Calculated properties

## titanium platinum selenide (TiPtSe4) in P-3m1, #164, +1% (0001) biaxial strain
GFN1-xTB (tight binding) results
remark: doubtful: it relaxed to a cell whose proportions differ from the given one's by over 8%
volume: 19.1 Å^3/atom

## 8H-zinc sulfide, relaxed from P63mc polymorph 1
DFT (PBE) results
enthalpy of formation: -0.80 eV/atom
experimental value: ZnS (zinc blende, F-43m): formation enthalpy = -1.07 eV/atom (298 K)

## ordered Hg0.75Cd0.25 in P63/mmc, #194
DFT (PBE) results
remark: doubtful
mass density: 11.10 g/cm^3
cell length a: 7.230 Å
average Cd-site bond length (12 nearest neighbors): 3.370 Å

## Ga6In2Se5S3 in P3m1, #156, -1.6% strain applied along the [11-20] axis
HSE06@PBE results
calculated smallest valence-to-conduction band gap at the same k-point: 1.615 eV

## SnSiGe2 in Cm, +1% biaxial strain in the (001) plane
DFT (r2SCAN) results
volume: 25.0 Å^3/atom

## rubidium palladium telluride (Rb2PdTe2) in Immm, #71
DFT (LDA) results
calculated energy band gap: 0.53 eV

## AuH4CoO4 in P-1, #2
rVV10 results
mass density: 5.385 g/cm^3
average nearest-neighbour interatomic distance: 1.189 Å
cell length a: 2.858 Å
length of lattice vector b: 5.472 Å
cell length c: 7.094 Å
average Au-site bond length (4 nearest neighbors): 2.281 Å

## Li3Zn intermetallic in Fm-3m, #225
PBE+D3 results
average DOS within approximately ±0.2 eV of the Fermi level: 0.435 states/eV per atom
⟨v_F⟩: 7.720 10⁵ m/s
polycrystalline shear modulus in the Voigt-Reuss-Hill approximation: 9.14 GPa
polycrystalline Young's modulus (Hill): 24.08 GPa
elastic stiffness constant C11: 25.66 GPa
elastic stiffness constant C12: 20.25 GPa

## K3Bi2 in C2/c
DFT (PBE) results
enthalpy of formation: -0.36 eV/atom

## RhCu intermetallic in P-6m2, #187
r2SCAN+rVV10 results
enthalpy of formation: 0.09 eV/atom

## cerium cobalt tin germanide (CeCo2SnGe) in I4mm, #107
PET-OMat-S (machine-learned potential) results
elastic stiffness constant C44: 54.16 GPa

## Sn2GeSeTe2 in P-3m1, +0.8% biaxial strain in the (0001) plane
PET-OMAD-S (machine-learned potential) results
elastic strain energy: 0.525 meV atom⁻¹
avg. in-plane stress (+ = tension): 0.386 GPa

## hexagonal manganese telluride, antiferromagnetic order between adjacent (10-10) planes
DFT (PBE) results
volume: 23.8 Å^3/atom
experimental value: MnTe (P63/mmc): volume = 25.25 Å³/atom (diffraction)

## Ge2SSe, sheet, +2% uniaxial strain in its plane, at right angles to a shortest lattice vector
DFT (PBE) results
ionization potential (IP): 5.02 eV

## In3ScAl2N6 in P31m, -2.4% uniaxial strain along [11-20]
DFT (r2SCAN) results
directional harmonic mean hole mass ⟨1/m_h*⟩⁻¹: 0.572 mₑ
elastic strain energy: 4.486 meV atom⁻¹
tension-positive uniaxial stress: -4.352 GPa

## tantalum tin telluride (TaSn2Te6) in P-3m1, #164
DFT (LDA) results
remark: doubtful: it includes the strain energy of another functional's geometry
enthalpy of formation: -0.12 eV/atom